DFT results

hafnium titanium niobium nitride (Hf3Ti2NbN6) in Amm2, #38 by DFT-PBE → distance from nitrogen to the furthest atom in its first coordination sphere 2.257 Å
Y2O3 in R-3c by DFT-PBEsol (remark: doubtful) → hole conductivity effective mass (directional harmonic mean) 1.975 m₀
Al4As3P in P-43m, #215 by DFT-PBEsol → computed Eg 1.23 eV
lutetium indium gallium oxide (LuInGa2O6) in P-3m1, #164, with the lattice vectors of ScInGa2O6 by DFT-PBEsol → single-crystal elastic constant C44 100.9 GPa, polycrystalline Poisson's ratio ν (Hill average) 0.331, longitudinal acoustic velocity (polycrystalline average) 6.479 km/s, S-wave velocity of the polycrystalline material 3.260 km/s, Debye temperature from elastic constants 485.3 K
Ag-Au-Cu-Sn compound Ag3AuCu2Sn2 in Amm2, #38, biaxial ε∥ = -0.75%, (001) plane by rSCAN → electronic density of states near the Fermi level (within about 0.2 eV) 0.258 states/eV per atom, mean in-plane stress σ∥ (positive = tensile) -0.571 GPa
zinc cadmium oxide (ZnCdO2) in P4/mmm, #123, biaxial ε∥ = +1.2%, (100) plane by rev-vdW-DF2+U → electronic density of states near the Fermi level (within about 0.2 eV) 0.120 states/eV per atom, E_strain 2.275 meV/atom, mean in-plane stress σ∥ (positive = tensile) 2.787 GPa
Co-Pd compound Co3Pd in P-6m2, #187 by DFT (r2SCAN) (remark: doubtful: it includes the strain energy of another functional's geometry) → formation energy from the elements 0.06 eV/atom
Al2AsN in Pmn2_1, #31, -1% uniaxial strain parallel to [100] by DFT-PBE → electronic density of states near the Fermi level (within about 0.2 eV) 0.093 states/eV per atom
fluorite-type Al2Pt in Fm-3m, #225 by DFT-PBEsol (remark: without LO-TO splitting) → top zone-centre optical mode 299 cm^-1
tin strontium titanium oxide (SnSrTi2O6) in Amm2, #38 by DFT-PBEsol → lowest ω_opt(Γ) (< 0 if imaginary) -53.58 cm^-1, orientationally averaged electronic relative permittivity εr,∞ 6.653, polarization-averaged long-wavelength refractive index 2.579
tantalum tin oxide (Ta3SnO6) in P6_3/mcm, #193 by MACE-MPA-0 (machine-learned potential) → formation energy from the elements -2.24 eV/atom
SbNbS4 in Cm by DFT (r2SCAN) → computed Eg 0.00 eV
Hg2SeTe in P-4m2, #115, -1.5% uniaxial strain parallel to [001] by DFT (LDA) (remark: without LO-TO splitting) → top zone-centre optical mode 160 cm^-1
scandium tantalum oxide (ScTaO4) in P-4m2, #115 by DFT-PBE → hole conductivity effective mass (directional harmonic mean) 1.216 m₀
PbZnSe2 in R3m by DFT-PBE → computed minimum vertical band gap 1.522 eV
TaSn2S6 in P-3m1, on the lattice of TaSn2Se6 by PBE+D3(BJ) → electronic density of states near the Fermi level (within about 0.2 eV) 0.306 states/eV per atom
ScVPSb in P63mc, at 20 GPa by DFT-PBE (remark: doubtful) → electronic density of states near the Fermi level (within about 0.2 eV) 0.239 states/eV per atom
AsGa3InN3 in Amm2, #38 by r²SCAN+D3(BJ)-ATM → formation energy from the elements -0.31 eV/atom
lithium yttrium sulfide (LiYS2) in R-3m, #166 by PET-MAD-S 1.6 (machine-learned potential) → single-crystal elastic constant C44 22.12 GPa, polycrystalline Poisson's ratio ν (Hill average) 0.238, longitudinal acoustic velocity (polycrystalline average) 5.348 km/s, S-wave velocity of the polycrystalline material 3.135 km/s, Debye temperature from elastic constants 378.6 K
N2Se2VW in P4/mmm, #123, (001) in-plane biaxial strain of +3%, no out-of-plane cell relaxation by PBE+D3(BJ) (remark: doubtful: the average over energy may be far from the value at the Fermi level itself, and can even change the other way) → electronic density of states near the Fermi level (within about 0.2 eV) 0.596 states/eV per atom, spin polarisation near the Fermi level 17.00 %
In4As3P in P-43m by SCAN → atomic volume 27.5 Å3/atom
SSe3Sn2 in C2/m, #12, (100) in-plane biaxial strain of +2%, no out-of-plane cell relaxation by PBE+D3(BJ) → computed minimum vertical band gap 0.516 eV
strontium nickel germanide (SrNi2Ge2) in I4/mmm, #139, at a pressure of 3 GPa by AM05 → electronic density of states near the Fermi level (within about 0.2 eV) 0.652 states/eV per atom
titanium bromide (TiBr2), sheet, with the lattice vectors of ZrBr2 by WC (remark: doubtful: the gap is so narrow that the bands may be inverted) → me* 1.96 m₀
AsGa8P7 in Cm, #8 by rSCAN (remark: doubtful: it includes the strain energy of another functional's geometry) → formation energy from the elements -0.35 eV/atom
Mg4SnSiO8 in F-43m by PBE+D3(BJ) → hole conductivity effective mass (directional harmonic mean) 3.122 m₀
hafnium molybdenum lead sulfide (HfMoPb2S4) in P-6m2, #187, +4.5% uniaxial strain parallel to [1-100] by rev-vdW-DF2 → strain averaged over the two transverse directions -1.148 %
4H-S2Sn by HSE06@PBE → computed Eg 1.88 eV [experimental value: band gap 2.22 eV (4-layer polytype, optical absorption)]
C2SiTa3 in P6_3/mmc, #194, biaxial ε∥ = -1%, (0001) plane by DFT (r2SCAN) → atomic volume 12.7 Å3/atom
Mo2Se3Te in P3m1, #156, +0.5% uniaxial strain parallel to [11-20] by PBE+D3(BJ) (remark: doubtful) → me* 0.53 m₀
hafnium nickel germanide (Hf4Ni7Ge6) in Im-3m, #229, biaxial ε∥ = +1.5%, (001) plane by DFT (r2SCAN) → atomic volume 14.4 Å3/atom
copper gallium tungsten oxide (CuGaW2O8) in P2, #3 by PET-MAD-S 1.6+D3(BJ) (machine-learned potential) → VRH shear modulus G 51.21 GPa, polycrystalline Young's modulus (Hill) 139.1 GPa